First-principles data

Formula	Symmetry	Theory	Remark	Volume [Å³/atom]	experiment
HfSn2S6	C2/m	rev-vdW-DF2	-	22.9	-
CoGa2	I4/mmm	r2SCAN+rVV10	-	14.5	-
Mg3CdS4	P-43m	SCAN	-	23.2	-
PtCu3	P63/mmc	r2SCAN+SOC	-	12.5	-
La6InPbGe	P-6	r2SCAN+SOC	-	32.7	-
MgTi2Pt2	P4/mbm	PET-OMAD-S (machine-learned potential)	-	16.5	-
α′-Ag3In	Pm-3m	r2SCAN	-	18.4	volume 17.79 Å³/atom (diffraction)
Zr2S3	R-3	MACE-MPA-0 (machine-learned potential)	-	21.0	-
InAl2GaAs2Sb2	Cm	PET-OMat-S (machine-learned potential)	-	28.2	-
Nb3VS10	Pm	r2SCAN+D3(BJ)	-	27.0	-
TaIrO4	C2/m	r2SCAN+D3(BJ)-ATM	-	13.2	-
Ba2InGaO5	Cm	r2SCAN	-	16.2	-
Ba3MgGe2	Ibam	r2SCAN	-	35.2	-
In6Ga2NAs7	P1	PBEsol	-	22.6	-
VAu	P21/m	PET-OMat-S (machine-learned potential)	-	15.8	-
NbIr3Si2	P4/mmm	PBEsol	-	13.8	-
LaYCd6	P4/mmm	r2SCAN+D3(BJ)	-	23.3	-
MnRh3Ga2	P2/m	SevenNet-l3i5 (machine-learned potential)	doubtful: it relaxed to a cell whose proportions differ from the given one's by over 8%	14.0	-
TiNb2Si6	C222	SG4	-	14.1	-
Mo3S2Se3Te	Cm	r2SCAN+D3(BJ)-ATM+SOC	-	20.7	-
TiCr3Te8	R-3m	rev-vdW-DF2	-	26.2	-
Ti4SiBi2	I4/mcm	MACE-MPA-0 (machine-learned potential)	-	19.5	-
BaSr3Cu2Si4O14	Cm	r2SCAN0	-	14.0	-
ilmenite magnesium metastannate	-	PBEsol	-	11.4	-
InSbSe3	P3m1	rVV10	-	27.7	-
LiCaSn	P-6m2	MACE-MPA-0 (machine-learned potential)	-	25.2	-
RuBiSb	P21/c	r2SCAN	-	22.8	-
Mg3Zn3SeO5	R32	PBEsol+D3	-	12.9	-
Hf2TaCo4Ge2Si2	Imm2	PET-OMat-S (machine-learned potential)	-	14.0	-
TaNb4Se2S2	C2/m	PET-OMat-S (machine-learned potential)	-	18.3	-
CuNiSbS3	P212121	r2SCAN	-	18.7	-
wurtzite ZnS	P63mc	PBEsol	-	19.2	volume 19.81 Å³/atom (diffraction)